Calculations on tetragonal magnesium indium telluride (I-4) with r2SCANh yield a cell volume per atom of 36 A^3/atom. Calculations on C-type scandium oxide with PBE0 yield a cell volume per atom of 12 A^3/atom. In experiments on it, the volume is 11.92 Å³/atom (diffraction). With revTPSS, we obtain for FeCo6 (C2/m) a cell volume per atom of 11 A^3/atom. Calculations on monoclinic In3Se2S2 (C2/m) with r²SCAN yield a cell volume per atom of 24 A^3/atom. Calculations on ThTcBr (R-3m) with r2SCAN+rVV10 yield a cell volume per atom of 28 A^3/atom. Calculations on monoclinic Bi7La8Ca8Ba8AsO48 (C2/m) with r2SCANh yield a cell volume per atom of 15 A^3/atom. Calculations on rhombohedral OsNiLa2O6 (R-3) with r²SCAN yield a cell volume per atom of 12 A^3/atom. With r2SCAN+U, we obtain for NiAu2GeO4 (P2/m) a cell volume per atom of 12 A^3/atom. Calculations on monoclinic ZnCd2S3 (Cc) with r2SCAN+rVV10 yield a cell volume per atom of 23 A^3/atom. Calculations on Ca2Rh12Ge7 (P-6) with r²SCAN yield a cell volume per atom of 16 A^3/atom. With r2SCANh, we obtain for tetragonal Ba24Ge7O40C (I-4m2) a cell volume per atom of 17 A^3/atom. Calculations on anti-CdI2-type tantalum hemicarbide with r²SCAN yield a cell volume per atom of 14 A^3/atom. As measured, Ta2C (P-3m1) has a volume of 13.77 Å³/atom (293 K, diffraction).